DFT results

Task: estimate the r²SCAN result for HfOs2B2 (Fddd).
Answer: volumetric mass density 14.20 g cm⁻³, decomposition energy ΔE_d (compound minus competing phases) 298 meV per atom, atomisation energy per atom 7.34 eV per atom and D(E_F) 0.33 per eV per atom

Q: What does r²SCAN give for BCsLi2S3 (Pmmn)?
A: The ΔH_f is -1.19 eV per atom.

Task: estimate the r²SCAN result for BBa2Ir2Rh2 (Imm2).
Answer: net magnetic moment μ 0.00 μB per atom

Q: What does r²SCAN give for γ-Bi2MoO6?
A: The net magnetic moment μ is 0.00 μB per atom.

Task: estimate the r2SCAN+rVV10 result for Tl2WCl6 (I4/mmm).
Answer: mean atomic volume 25.9 Å³ per atom

Task: estimate the r²SCAN result for L21 Cu2InY.
Answer: volumetric mass density 7.66 g cm⁻³, decomposition energy ΔE_d (compound minus competing phases) 42 meV per atom, atomisation energy per atom 3.94 eV per atom and D(E_F) 0.33 per eV per atom

Task: estimate the r2SCAN+rVV10 result for BiMn2NaO6 (R3).
Answer: mean atomic volume 11.6 Å³ per atom

In experiments on SbSc (Fm-3m), the volume is 24.87 Å³/atom (diffraction).
Q: What does PBE give for rock-salt SbSc (Fm-3m)?
A: The mean atomic volume is 25.5 Å³ per atom.

Task: estimate the r²SCAN result for Mn2ZnAl (Fm-3m).
Answer: largest site-resolved magnetic moment 3.53 μ_B, magnetic polarization J 1.43 T, abs((N_↑ − N_↓)/(N_↑ + N_↓)) at E_F 39 % and energy change from FM to the most stable non-FM ordering 11.9 meV per magnetic atom

Task: estimate the r2SCAN+rVV10 result for AgCs3Ge4 (Pmmn).
Answer: mean atomic volume 35.8 Å³ per atom

Task: estimate the r2SCAN+rVV10 result for HfHgO3 (R-3c).
Answer: mean atomic volume 12.9 Å³ per atom

Task: estimate the r2SCAN+U result for Fe3O10V2 (P-1).
Answer: ΔH_f -1.89 eV per atom

Task: estimate the HSE06 result for As2MgMn2 (P-3m1).
Answer: largest site-resolved magnetic moment 4.26 μ_B and magnetic polarization J 0.00 T

Q: What does r²SCAN give for CaMg2O12S3 (P6_3/m)?
A: The net magnetic moment μ is 0.00 μB per atom.

Task: estimate the r²SCAN result for CaKO8 (I-4c2).
Answer: volumetric mass density 2.01 g cm⁻³, decomposition energy ΔE_d (compound minus competing phases) 130 meV per atom and atomisation energy per atom 3.38 eV per atom

Q: What does r²SCAN give for BaC2NiO6 (R-3)?
A: The theoretical band gap is 2.91 eV.